Experimentally, HfB2O5 (P21/c) has a bulk modulus of 223 GPa (single crystal, synchrotron single-crystal X-ray diffraction in a diamond anvil cell). With r²SCAN0, we obtain for β-HfB₂O₅ a compression modulus of 254 GPa. Experimentally, AlSb (F-43m) has a bulk modulus of 58.2 GPa (zincblende). With AFQMC, under hydrostatic pressure, we obtain for zinc-blende aluminum antimonide (using the r2SCAN-rVV10 relaxed structure) (remark: in a supercell of 8 atoms, carried to the infinite crystal by the RPA) a compression modulus of 61 GPa. As measured, VB2 (P6/mmm) has a bulk modulus of 322 GPa. Calculations on AlB2-type VB2 (P6/mmm) with GGA-PBEsol yield a compression modulus of 301 GPa. Calculations on filled skutterudite Fe₄PrP₁₂ with PBE+U yield a compression modulus of 140 GPa. Measurements on LiCoO2 (R-3m) find a bulk modulus of 149 GPa. Calculations on layered LiCoO2 (R-3m) with RPBE, Reuss's bound, as under hydrostatic pressure yield a compression modulus of 132 GPa. Experimentally, NiF2 (P42/mnm) has a bulk modulus of 119 GPa. With RPBE, we obtain for rutile nickel(II) fluoride a compression modulus of 90 GPa. Experiment gives Ti5Si3 (P63/mcm) a bulk modulus of 140 GPa (single crystal, Hill average of elastic constants measured by resonance). With LAK, we obtain for hexagonal pentatitanium trisilicide a compression modulus of 150 GPa. Calculations on Cs₂W₃O₁₂Te (P6₃) with PBE0 yield a compression modulus of 51 GPa.